Simulation summary

Task: estimate the r2SCAN+rVV10 result for K2CuNbS4 (Fddd).
Answer: volume 25.6 Å³ per atom
Experiment gives K2CuNbS4 (Fddd) a volume of 26.50 Å³/atom (diffraction).

Q: What does r2SCAN meta-GGA give for GaPSeS3 (P1, No. 1)?
A: The electronic permittivity by r2SCAN is 5.68.

Task: estimate the DFT (PBEsol) result for Pt2Si (I4/mmm).
Answer: phonon-limited resistivity at 300 K along the best direction 3.47 μΩ cm, ratio of the highest to the lowest resistivity by direction 1.35, phonon-limited resistivity at 77 K by Ziman's formula 0.79 μΩ cm, rise of the phonon-limited resistivity with temperature at 300 K 0.361 % per K, Drude lifetime of the electrons at 300 K 22.1 fs and plasma energy in PBEsol 7.26 eV

Q: What does r2SCAN with the coupling to phonons give for YAlSi2 (P-3m1, No. 164)?
A: The Sommerfeld coefficient γ in r2SCAN is 3.33 mJ/(mol K²).

Task: estimate the r2SCAN meta-GGA result for GaAlSiO4 (Pna2_1, No. 33).
Answer: formation energy -2.61 eV per atom

Task: estimate the r2SCAN+rVV10 result for Li4BaCd (P4/nmm, No. 129).
Answer: density 2.89 g/cm³ and cohesive energy 1.74 eV/atom

Task: estimate the DFT (PBEsol) result for TaSeS (P6_3mc, No. 186).
Answer: volume 19.8 Å³ per atom

Task: estimate the r2SCAN meta-GGA result for Sr2CaMgSn2 (P-4m2, No. 115).
Answer: volume 33.1 Å³ per atom

Task: estimate the HSE06 hybrid DFT result for KCuO (Cmcm, No. 63).
Answer: calculated band gap 2.47 eV

Q: What does linear response in PBEsol give for Heusler Rh2CuSn (Fm-3m)?
A: The electron-phonon coupling λ is 0.10.

Q: What does HSE06 hybrid DFT give for CdGa2SiN4 (I-42m, No. 121)?
A: The formation energy is -0.54 eV per atom.

Q: What does DFT (PBEsol) give for VSbO4 (Pmn21)?
A: The volume is 16.8 Å³ per atom.